First-principles data

ZnSrLiF6 (P312, No. 149), -0.75% biaxial strain in the (0001) plane by MACE-MPA-0 (machine-learned potential) -> frequency of the lowest Γ-point optical mode (negative values denote imaginary frequencies) 84.67 1/cm
Cs2Ga2BrCl5 (P1) by PBEsol (remark: doubtful: the cell and its end members may not have kept one structure) -> mixing energy relative to CsGaCl3 and CsGaBr3 in the P-1 structure 2.561 meV per atom
ordered Mg2Si0.5Ge0.5O4 (P3m1, No. 156) by rigid-ion Morse (force field) -> polycrystalline transverse sound velocity 3.762 km/s, θD from elastic constants 561.2 K
MgSnN2 (I-42d), -2% uniaxial strain along [100] by HLE16 -> calculated Eg 1.78 eV [experimental value: unstrained MgSnN2 (alloy, Fm-3m): band gap 2.3 eV]
AlGa2IrSc3Ge2 (Amm2, No. 38) by LDA -> density of electronic states g(E) within roughly 0.2 eV on either side of the Fermi level 0.295 states/eV per atom
PbZnAg2Te4 (I-42m, No. 121), at 3 GPa by r2SCAN -> frequency of the lowest Γ-point optical mode (negative values denote imaginary frequencies) 21.97 1/cm
V2NP (P63/mmc, No. 194) by PBEsol -> density of electronic states g(E) within roughly 0.2 eV on either side of the Fermi level 0.634 states/eV per atom, shear modulus (VRH average) 128.0 GPa, aggregate Young's modulus Y (VRH) 327.3 GPa, C11 376.8 GPa, C12 142.2 GPa, C13 197.1 GPa
Ni8YLaGe2 (Immm, No. 71) by HSE12 -> V/N 14.1 Å^3/atom
c-boron nitride, +3.6% uniaxial strain along [111] by HSE06+BSE -> BSE refractive index at 589 nm 2.253 [experimental value: unstrained BN (cubic, F-43m): refractive index 2.11 (at 500 nm, 298 K)]
HgNaRb2F6 (Fm-3m, No. 225), on the lattice of Rb2NaZnF6 by HSE06 (remark: without LO-TO splitting) -> highest phonon wavenumber at q = 0 (without LO–TO splitting) 516 1/cm
Ti4Ag (I4/mmm, No. 139), +4.5% shear strain between [100] and [001] by EAM (force field) (remark: without LO-TO splitting) -> highest phonon wavenumber at q = 0 (without LO–TO splitting) 276 1/cm
Zn3BeS4 (P-43m, No. 215) by PBEsol -> V/N 17.8 Å^3/atom
AlB2-type ZrB2 (P6/mmm) by PBEsol -> ρ(300 K) 4.8 μΩ-cm [experimental value: resistivity 9.2 μΩ cm (298 K)]
ScBaSi (P4/nmm, No. 129) by PBEsol -> formation energy from the elements -0.52 eV/atom
Sc2CH2 (P-3m1, No. 164), on the lattice of Sc2CF2 by HSE06+D3(BJ) (remark: without LO-TO splitting) -> highest phonon wavenumber at q = 0 (without LO–TO splitting) 997 1/cm
AgCaSeCl (R-3m, No. 166) by r2SCAN+D3(BJ) -> formation energy from the elements -1.66 eV/atom
Cd2Sn2SeTe3 (R3m) by MS-PBEl (remark: doubtful: it includes the strain energy of another functional's geometry) -> formation energy from the elements -0.29 eV/atom
CsRbCaBr4 (I4mm) by LDA -> calculated direct band gap 4.259 eV
MgSr5O6 (C2/m, No. 12), +2% biaxial strain in the (100) plane by r2SCAN -> E_strained − E_unstrained 7.530 meV per atom, average in-plane stress (tensile positive) 3.693 GPa
ordered Sn0.5Si0.5PbO4 (C2/m, No. 12) by LDA (remark: doubtful: it includes the strain energy of another functional's geometry) -> formation energy from the elements -1.82 eV/atom
MnPd2Pt (P4/mmm) by r2SCAN -> magnetic moment 1.19 μ_B/atom
ordered Mg0.5Zn0.5O (R3m, No. 160), -1% biaxial strain in the (0001) plane by HSE06 -> calculated direct band gap 3.197 eV [experimental value: Mg0.5Zn0.5O (alloy, P63mc): band gap 4.5 eV (film)]
LiKTe (P-6m2, No. 187) by optPBE-vdW -> formation energy from the elements -1.09 eV/atom
MgZn3Se3Te (P3m1) by PBEsol -> frequency of the lowest Γ-point optical mode (negative values denote imaginary frequencies) 37.41 1/cm
NiAg7 (Fm-3m) by OFR2 -> formation energy from the elements 0.10 eV/atom
Mn2Ni3Co (P2/m, No. 10), on the lattice of CoNi3Al2 by optB88-vdW -> magnetic moment 1.71 μ_B/atom
TaBaO3 (Pm-3m, No. 221) by PET-OMAD-S (machine-learned potential) -> Poisson's ratio from the Hill-averaged bulk and shear moduli 0.288, aggregate compressional wave velocity VP 5.957 km/s, polycrystalline transverse sound velocity 3.251 km/s, θD from elastic constants 453.0 K
Cu3Au-type CdPt3, -0.8% biaxial strain in the (001) plane by HSE06 (remark: without LO-TO splitting) -> highest phonon wavenumber at q = 0 (without LO–TO splitting) 194 1/cm
BiAgOTe (P4/nmm, No. 129), +1.5% shear strain between [001] and [110] by SevenNet-l3i5 (machine-learned potential) -> E_strained − E_unstrained 0.225 meV per atom, stress in shear 0.217 GPa
Sn3HfZn4O12 (P-1, No. 2) by r2SCAN+D3(BJ) -> average electronic part of the relative permittivity 4.464, directionally averaged long-wavelength refractive index 2.113
barium metatantalate (C2/m, No. 12) by r2SCAN -> static dielectric constant ε0 13.5 [experimental value: BaTa2O6 (phase not stated): static permittivity 22 (film)]
SrNbNO2 (I4cm), +1% uniaxial strain along [110] by SevenNet-l3i5+D3(BJ) (machine-learned potential) (remark: without LO-TO splitting) -> highest phonon wavenumber at q = 0 (without LO–TO splitting) 891 1/cm